DFT (PBEsol) run on monoclinic Ag4Ga4SeSTe6 (#6), with the lattice vectors of In4Ga4SeSTe6 finished: average nearest-neighbor distance = 2.639 Å, average distance from the Ag site to its 6 nearest neighbors = 2.931 Å
PBEsol+DMFT run on rhombohedral MgMnRh2 (#166) finished: maximum long-time d-shell magnetic moment in the paramagnetic phase = 3.732 μB, largest instantaneous d-shell moment m_inst = 3.875 μB
DFT (PBEsol) run on orthorhombic MoCoNiSi6 (#44) finished: atomic volume = 13.7 Å^3/atom
HSE06 hybrid DFT run on tetragonal Fr2NaLiSe2 (#115) finished: onset energy of strong light absorption (abs. coeff. 10/μm) = 3.889 eV, reflectivity at 589 nm = 13.11 %, index of refraction at 589 nm = 2.135, optical constant k at λ = 589 nm = 0.000, index of refraction at 193 nm = 1.698, optical constant k at λ = 193 nm = 1.491
DFT (PBEsol) run on orthorhombic Lu5BiS4 (#71) finished: enthalpy of formation = -1.63 eV per atom
rVV10 run on orthorhombic bromosilane (#36) finished: atomic volume = 16.8 Å^3/atom
HSE06+D3 run on tetragonal C24H20Si (#114), (110) plane strained biaxially by +0.5% finished: atomic volume = 9.8 Å^3/atom; vs experiment: unstrained C24H20Si (P-421c): volume = 10.29 Å³/atom (293 K, diffraction)
DD-RSH-CAM run on tetragonal strontium orthoplumbate (#139) finished: computed lowest direct bandgap = 4.297 eV; vs experiment: Sr2PbO4 (Pbam): optical gap = 1.75 eV (roughly, at room temperature, by diffuse reflectance, on a powder)